Simulation summary

compound & space group & system & theory & remark & result & experiment \\
\hline
stannite-type Cu$_2$MnSnS$_4$ & - & +0.5% biaxial strain in the (110) plane & r2SCAN & - & largest spin moment on one atom 4.311 μB; energy relative to the unstrained cell 0.378 meV/atom; mean in-plane stress, positive in tension 0.609 GPa & unstrained Cu2MnSnS4 (I-42m): ordered moment 4.28 μB (single crystal, for Mn, 2 K, single-crystal neutron diffraction) \\
alpha-AuO$_2$F$_6$ & - & at 1 GPa & HSE12s & - & largest spin moment on one atom 0.329 μB & - \\
CaMnF$_6$ & R$\bar{3}$, no. 148 & -1.5% uniaxial strain along [0001] & HISS & - & largest spin moment on one atom 2.653 μB; energy relative to the unstrained cell 0.368 meV/atom; uniaxial stress, positive in tension -0.386 GPa & - \\
GdTaO$_4$ & P2/c, no. 13 & +2% biaxial strain in the (001) plane & PBEsol+SOC & - & largest spin moment on one atom 6.744 μB; largest orbital moment on one atom, in size 0.016 μB & - \\
MnSc2S2Se2 & P1 & - & M08-HX & - & largest spin moment on one atom 4.506 μB & - \\
Rb$_2$CuBr$_3$Cl & Amm2, no. 38 & - & LDA+SOC & not the ground state & largest spin moment on one atom 0.332 μB; largest orbital moment on one atom, in size 0.010 μB & - \\
V$_2$Se$_5$ & C2/c, no. 15 & - & HSE12s & - & largest spin moment on one atom 2.122 μB & - \\
BaSr$_2$NiO$_4$ & C2/c, no. 15 & - & optB88-vdW & - & largest spin moment on one atom 1.255 μB & - \\
CuCrO$_2$ & Cmcm, no. 63 & at 1.5 GPa & DD-r2SCANH & - & largest spin moment on one atom 2.548 μB & CuCrO2 (R-3m): ordered moment 2.8 μB (for Cr, give or take 0.2, the largest moment of an elliptical helix, at 5 K, by neutron diffraction, on a single crystal) \\
Ba2LaRuO6 & R-3 & under uniaxial strain of +1% in the [11-20] direction & optB88-vdW & not the ground state & largest spin moment on one atom 1.960 μB & unstrained Ba2LaRuO6 (P-1): ordered moment 1.96 μB (powder, for Ru, neutron diffraction) \\
Ag2RuBr6 & R-3 & - & PBEsol & - & largest spin moment on one atom 1.117 μB & - \\
CaRuO$_4$ & I4$_1$/a, no. 88 & +1% biaxial strain in the (001) plane & mTASK & - & largest spin moment on one atom 1.172 μB & - \\
Rb$_2$MnSnS$_4$ & I$\bar{4}$2m, no. 121 & - & Hartree-Fock & - & largest spin moment on one atom 4.816 μB & - \\
NaMoTl$_2$F$_6$ & Fm$\bar{3}$m, no. 225 & - & HISS & - & largest spin moment on one atom 2.013 μB & - \\
K$_3$La$_2$TbS$_6$ & C2/m, no. 12 & - & HSE06 & - & largest spin moment on one atom 5.900 μB & - \\
FeCuC$_5$N$_6$O & I4mm, no. 107 & +2.4% biaxial strain in the (001) plane, other dimensions held & PBEsol & - & largest spin moment on one atom 0.665 μB; energy relative to the unstrained cell 11.82 meV/atom; mean in-plane stress, positive in tension 3.820 GPa & - \\
CuSiO$_3$ & Pmma, no. 51 & +1% biaxial strain in the (001) plane, other dimensions held & vdW-DF-C09 & not the ground state & largest spin moment on one atom 0.001 μB & - \\
CeZrPd$_2$Sb$_2$ & C2/m, no. 12 & +3% uniaxial strain along [11-20] & HSE06 & - & largest spin moment on one atom 0.994 μB & - \\
BaFeRuO$_6$ & P312, no. 149 & - & r2SCAN+SOC & - & largest spin moment on one atom 2.571 μB; largest orbital moment on one atom, in size 0.026 μB; energy of mixing from BaRu2O6 and BaFe2O6 in the P-31m structure -3.507 meV/atom & - \\
SrCo$_3$O$_4$ & P4/mmm, no. 123 & - & optB88-vdW+U & - & largest spin moment on one atom 2.733 μB & - \\
Fe$_3$GaSn$_2$ & P6/mmm, no. 191 & - & BEEF-vdW & - & largest spin moment on one atom 2.070 μB & - \\
SrMn$_2$Cl$_6$ & P$\bar{3}$1m, no. 162 & - & r2SCAN0 & - & largest spin moment on one atom 4.613 μB & - \\
CaMnSi$_2$O$_6$ & R$\bar{3}$, no. 148 & -1% uniaxial strain along [11-20] & LDA & - & largest spin moment on one atom 4.557 μB & - \\
CoSnCl$_5$F & P1, no. 1 & at 0.5 GPa & PBEsol & - & largest spin moment on one atom 2.432 μB & - \\
MnSiO$_3$ & Pmma, no. 51 & on the lattice of CuSiO3 & TASK & - & largest spin moment on one atom 4.590 μB & - \\
Mn$_2$CoAl & F$\bar{4}$3m, no. 216 & +3% shear strain between [110] and [001] & optB86b-vdW & doubtful: the run may have ended in a false, metastable or unconverged electronic or spin state & largest spin moment on one atom 2.875 μB & - \\
MnPt3O6 & Cmmm & - & r2SCAN & not the ground state & largest spin moment on one atom 4.397 μB & - \\
α-BiFeO$_3$ & - & -1.5% uniaxial strain along [0001], other dimensions held & PBEsol+U & - & largest spin moment on one atom 4.267 μB & unstrained BiFeO3 (perovskite, R3c): ordered moment 3.7 μB (for Fe, neutron diffraction) \\
NiC$_2$N$_2$SeS & Cm, no. 8 & - & N12-SX & - & largest spin moment on one atom 1.519 μB & - \\
beta-Cr$_2$P$_2$O$_7$ & - & - & mTASK & not the ground state & largest spin moment on one atom 3.924 μB & - \\
cubic spinel CdV$_2$O$_4$ & - & - & TASK & not the ground state & largest spin moment on one atom 2.003 μB & CdV2O4 (I41/amd): ordered moment 1.19 μB (powder, for V) \\
orthorhombic CuGeO$_3$ & - & -0.5% biaxial strain in the (001) plane & optB86b-vdW+U & not the ground state & largest spin moment on one atom 0.759 μB & - \\